Computed values

compound  space group  system  experiment  method  remark  calculated Eg [eV]
NaCl-type barium sulfide  -  cell and ions relaxed in r2SCAN+rVV10  band gap 3.78 eV  CAM-B3LYP  -  5.95
RbPb2Br5  I4/mcm  on the r2SCAN+rVV10 structure  optical gap 3.47 eV (polarized optical absorption edge)  an optimally tuned hybrid with spin-orbit coupling  -  4.09
cubic cobalt(II) oxide  Fm3̄m, No. 225  -  -  RPBE  -  0.00
alpha-beryllium bromide  -  -  -  revPBE+D3  -  5.45
CaZnOS  P63mc  on the r2SCAN structure  optical gap 4.5 eV (the peak of the host exciton's band, not its onset, at 10 K, by luminescence excitation spectroscopy, on a powder)  r2SCANh  -  4.07
thenardite (sodium sulfate)  -  -  -  HSE06 hybrid DFT  -  7.00
In₂BaO₄  P2₁/c, No. 14  -  band gap 2.8 eV (monoclinic, powder, diffuse reflectance)  r2SCANh  -  2.66
In₂HgTe₄  I4̄2m, No. 121  cell and ions relaxed in r2SCAN+rVV10  band gap 0.9 eV (defect stannite, single crystal, 300 K, direct, E perpendicular to c, electroreflectance)  G0W0@r2SCAN  -  1.38
wurtzite cadmium selenide  P6₃mc, No. 186  cell and ions relaxed in r2SCAN+rVV10  band gap 1.74 eV (α, 298 K)  r2SCAN0  -  2.48
Bi₂I₄O₁₃  P2₁2₁2₁, No. 19  at the r2SCAN geometry  -  HSE06 with spin-orbit coupling  -  4.00
calcium hexaboride  Pm3̄m, No. 221  -  band gap 1.15 eV (cubic hexaboride, single crystal, ARPES combined with RIXS and x-ray absorption)  HSE06 hybrid DFT  -  0.41
Ag₂RbSbS₄  P3₂21, No. 154  -  -  r2SCAN+D4  -  1.06
cubic cesium tin chloride  Pm3̄m, No. 221  cell and ions relaxed in r2SCAN+rVV10  band gap 2.83 eV (cubic perovskite, powder, 300 K, UV-visible diffuse reflectance)  r2SCANh  -  1.18
hexagonal perovskite Nb₄Ba₅O₁₅  -  -  band gap 3.85 eV (layered perovskite)  optB86b-vdW  -  2.74
2H-WSe2  P63/mmc  -  band gap 1.2 eV (n-type)  AM05  it relaxed far from the starting structure  1.68
scheelite-type strontium tungstate  -  -  -  r2SCAN0  -  7.32